Calculated properties

InNbO4 (Pnc2, No. 30), (001)-plane biaxial strain: -2.4%
functional: r2SCAN+D3(BJ)
atomic volume: 11.8 A^3/atom
observed: unstrained InNbO4 (P2/c): volume = 11.96 Å³/atom (diffraction)

BaPdAs2 (Cmcm, No. 63)
functional: optPBE-vdW
E_f: -0.84 eV per atom

CrSi2 (Fddd, No. 70), (001)-plane biaxial strain: +3%
functional: PET-OMat-S (machine-learned potential)
strain-induced change in total energy: 17.92 meV per atom
mean in-plane stress σ∥ (positive = tensile): 7.703 GPa

Be4SeO3 (P-43m, No. 215)
functional: HSE06 hybrid DFT
calculated band gap Eg: 2.67 eV

Mn2OsSi (Pmmm)
functional: OFR2
remark: doubtful
DOS near EF (about ±0.2 eV): 0.442 states/eV per atom
average band velocity magnitude at EF: 2.882 10⁵ m/s
near-EF spin polarization: 92.86 %
largest atomic spin magnetic moment: 2.852 μB

CuNi2Co3 (P4/mmm, No. 123), lattice parameters set to PtNi2Co3 values
functional: DFT (PBEsol)
DOS near EF (about ±0.2 eV): 1.304 states/eV per atom
near-EF spin polarization: -76.31 %
largest atomic spin magnetic moment: 1.772 μB

GaAl5Sb6 (Pmm2, No. 25)
functional: DD-PBE0
calculated band gap Eg: 1.35 eV

Ni2CuSn (I4/mmm, No. 139)
functional: DFT (PBEsol)
K0: 174 GPa

UNI (P4/nmm)
functional: r2SCAN+D3(BJ)
atomic volume: 24.1 A^3/atom
observed: volume = 24.43 Å³/atom (diffraction)

MgInBr2Cl (P4/mmm, No. 123)
functional: SevenNet-0 (machine-learned potential)
elastic modulus C44: 9.70 GPa
Poisson's ratio (Voigt–Reuss–Hill average): 0.325
aggregate compressional wave velocity VP: 3.353 km/s
polycrystalline transverse sound velocity: 1.706 km/s
θD from elastic constants: 186.1 K

Ba2SiSe5 (Cm, No. 8)
functional: DFT-LDA
directional harmonic mean hole mass ⟨1/mh*⟩⁻¹: 0.638 mₑ

La4IrIn3 (Pmm2, No. 25)
functional: MACE-MPA-0 (machine-learned potential)
remark: doubtful: it relaxed to a cell whose proportions differ from the given one's by over 8%; without LO-TO splitting
highest Γ-point phonon frequency: 145 cm^-1

BaScZn (P4/mmm, No. 123)
functional: DFT-LDA
DOS near EF (about ±0.2 eV): 1.299 states/eV per atom

ordered Mo0.25W0.75 (Immm, No. 71), lattice parameters set to TaW3 values
functional: r2SCAN meta-GGA
DOS near EF (about ±0.2 eV): 0.446 states/eV per atom
average band velocity magnitude at EF: 7.382 10⁵ m/s

YZnSi (I41md, No. 109)
functional: rVV10
atomic volume: 20.0 A^3/atom

MgLa2HfO6 (R-3, No. 148)
functional: r2SCAN+D3(BJ)-ATM
electron effective mass m*: 2.49 mₑ